[SOGGA] TaPt5 (C2/m): D(E) averaged from about 0.2 eV below to about 0.2 eV above EF = 0.665 states/eV per atom
[LDA] TiNiPtAl (F-43m): calculated bandgap energy = 0.00 eV
[PET-OMat-S (machine-learned potential)] orthorhombic YZn2AlGa (P222_1): atomic volume = 18.5 Å³/atom
[HSE06] Sc2Pd3Ag (P4mm): calculated bandgap energy = 0.00 eV
[PBEsol+SOC] tetragonal URuGa5 (P4/mmm), +3.6% shear strain between [110] and [001] (remark: not the ground state; doubtful): calculated bandgap energy = 0.00 eV
[r2SCAN+D3(BJ)-ATM] triclinic C9H7N5 (P-1): atomic volume = 10.1 Å³/atom [expt.: volume = 10.68 Å³/atom (293 K, diffraction)]
[r2SCAN] YCo2Ga2 (I4/mmm): formation energy per atom = -0.39 eV per atom
[PET-OMat-S (machine-learned potential)] orthorhombic Ni5Si (Cmmm), +0.8% biaxial strain in the (001) plane: atomic volume = 10.8 Å³/atom